Calculated properties

r²SCAN+rVV10 gives YBiO2I2 (space group P4mm) a volume of 24 Å^3/atom. PET-OMAD-S (machine-learned potential) predicts that ZrTe (space group P-6m2) has a volume of 23 Å^3/atom. When it is measured, the volume is 23.68 Å³/atom (diffraction). optB88-vdW predicts that Pd2AuAgSn (space group P3m1) has a volume of 19 Å^3/atom. optB88-vdW predicts that TiTaIr2 (space group Pm) has a volume of 16 Å^3/atom. PET-OMat-S (machine-learned potential) gives Ag2ZnPbSe4 (space group I-42m) (under an applied pressure of 3 GPa) a volume of 26 Å^3/atom. PBEsol gives TiB3 (space group C2/m) a volume of 8 Å^3/atom. r²SCAN predicts that CsBaP (space group P4/nmm) has a volume of 43 Å^3/atom. HSE06 gives In2GaAlP4 (space group Pm) a volume of 23 Å^3/atom.